{"compound": "CuZr", "space_group": "Pm-3m", "system": "-1% biaxial strain in the (111) plane", "method": "r²SCAN", "calculated E_gap [eV]": 0.00}
{"compound": "ordered Mg2Cd0.5Zn0.5As2", "space_group": "Pm", "method": "PBEsol+D3", "calculated E_gap [eV]": 0.49}
{"compound": "alpha-germanium monosulfide", "method": "rev-vdW-DF2", "calculated E_gap [eV]": 1.07, "experiment": "band gap 1.69 eV (orthorhombic layered, 80 K, optical absorption)"}
{"compound": "PbTa2O6 (lead metatantalate)", "space_group": "R3", "method": "GGA-PBE", "calculated E_gap [eV]": 3.03}
{"compound": "ordered Sn0.3Ge0.7", "space_group": "Cm", "method": "GGA-PBE", "calculated E_gap [eV]": 0.00}
{"compound": "t-tellurium", "system": "+1.6% (0001) biaxial strain", "method": "HSE06+SOC", "remark": "doubtful: the step to a band edge, which was taken from another method's bands, may not hold here", "calculated E_gap [eV]": 0.26, "experiment": "unstrained Te (hexagonal, P3121): band gap 0.33 eV"}
{"compound": "hexagonal Ni2In", "space_group": "P63/mmc", "method": "GGA-PBEsol", "calculated E_gap [eV]": 0.00}
{"compound": "Pd2Ag", "space_group": "Cmcm", "system": "8 GPa", "method": "GGA-PBE", "calculated E_gap [eV]": 0.00}
{"compound": "Mg4SSeTe2", "space_group": "Pm", "method": "PBE0@PBE", "calculated E_gap [eV]": 3.37}
{"compound": "ZrSiC2", "space_group": "P3m1", "method": "GW (G₀W₀@PBE)", "calculated E_gap [eV]": 1.57}
{"compound": "ordered Sn0.5Si0.5O2", "space_group": "P-421m", "method": "GLLB-SC", "calculated E_gap [eV]": 3.94}
{"compound": "MgGeN2", "space_group": "P3m1", "method": "GW (G₀W₀@PBE)", "calculated E_gap [eV]": 1.30, "experiment": "MgGeN2 (Pna21): band gap 4.28 eV (film, optical transmittance)"}